Simulation summary

GeC (space group P3m1), -4.5% (0001) biaxial strain, out-of-plane dimension fixed | r2SCAN | CBM effective mass 0.62 m0
LiCu2 (space group P6/mmm) | r2SCAN | density of states within about 0.2 eV of the Fermi energy 0.281 states/eV per atom
ScNbPb2F6 (space group Amm2) | rVV10 | theoretical density 6.699 g cm⁻³ | average nearest-neighbor distance 2.309 Å | unit-cell edge length a 7.305 Å | cell length b 3.022 Å | length of lattice vector c 14.97 Å | mean distance between the lead site and the 2 closest atoms 2.899 Å
Sr3Ru2O5Br2 (space group I4/mmm) | MACE-MPA-0 (machine-learned potential) (remark: without LO-TO splitting) | highest Γ-point phonon frequency 496 cm⁻¹
WSSe, nanosheet, +2% in-plane biaxial strain | PBE | E_strain 11.14 meV per atom | mean in-plane stress (σxx + σyy)/2 (negative in compression) 2.939 N/m
HfZrCu2Si4 (space group P4mm) | PET-OMat-S (machine-learned potential) (remark: without LO-TO splitting) | highest Γ-point phonon frequency 349 cm⁻¹
MgZn5O6 (space group R3) | HSE06 | calculated minimum vertical band gap 2.910 eV
BaSr2Hf3O9 (space group P4/mmm) | optB88-vdW | CBM effective mass 0.46 m0
anatase HfO2 (space group I41/amd) | r²SCAN+D3(BJ) | enthalpy of formation -3.8 eV atom⁻¹ [measured: HfO2 (phase not stated): formation enthalpy -1113.7 kJ/mol]
KLaHfRuO6 (space group F-43m) | WC | magnetic moment per atom 0.2 Bohr magnetons per atom
Zr2Ti2VN5 (space group R-3m), -1.6% (0001) biaxial strain | PBEsol | V/N 10 Å^3/atom
K2Ca2Cl5Br (space group Cmmm) | PET-MAD-S 1.6+D3(BJ) (machine-learned potential) (remark: without LO-TO splitting) | highest Γ-point phonon frequency 301 cm⁻¹
W2SSe3, sheet | PBEsol (remark: doubtful) | E_vac − E_CBM 3.4 eV
Föppl-structure LiO, ε_[11-20] = +1.6%, uniaxial | HSE06@PBE | calculated minimum vertical band gap 4.240 eV [measured: unstrained LiO (P63/mmc): optical gap 3.0 eV (powder, 295 K, UV/Vis diffuse reflectance)]
Y2SiGeO7 (space group Cm), ε_[010] = -2%, uniaxial | HSEsol | calculated band gap Eg 6.2 eV
MoSSe, sheet, +1% biaxial strain in its plane | PBEsol (remark: doubtful) | E_vac − E_CBM 3.8 eV
CoPt (space group Pm-3m) | PBE | magnetic moment per atom 1.2 Bohr magnetons per atom [measured: CoPt (CuAu type, P4/mmm): saturation moment per atom 1 μB (0 K, ordered state)]
CoNiGeSi (space group Pmc21), +1.8% shear strain between [001] and [100] | LDA | density of states within about 0.2 eV of the Fermi energy 0.350 states/eV per atom | E_strain 1.854 meV per atom | σ_shear 2.755 GPa
Li2ZnVO4 (space group P-6m2) | PBE (remark: doubtful) | density of states within about 0.2 eV of the Fermi energy 0.083 states/eV per atom
Sr2ZrNbO6 (space group P4/mmm) | PET-MAD-S 1.6 (machine-learned potential) | V/N 14 Å^3/atom
C15 ScAl2 (space group Fd-3m) | PBEsol | longitudinal wave velocity of the polycrystalline aggregate 7.875 km s⁻¹ | polycrystalline transverse sound velocity 4.890 km s⁻¹ | θD^el 614.8 K
Pd7Se2 (space group P21/c), -2.4% (010) biaxial strain | PBEsol | first-shell Se bond distance (max.) 2.750 Å | (010) out-of-plane strain 3.360 %
CsRbI8 (space group Pc), -2% biaxial strain in the (001) plane | PBE | first-shell I bond distance (max.) 3.313 Å | (001) out-of-plane strain 1.771 %
SnC3 (space group P-6m2) | PBE+D3(BJ) | theoretical density 4.125 g cm⁻³ | average nearest-neighbor distance 1.870 Å | unit-cell edge length a 3.239 Å | length of lattice vector c 6.855 Å | mean distance between the tin site and the 3 closest atoms 1.870 Å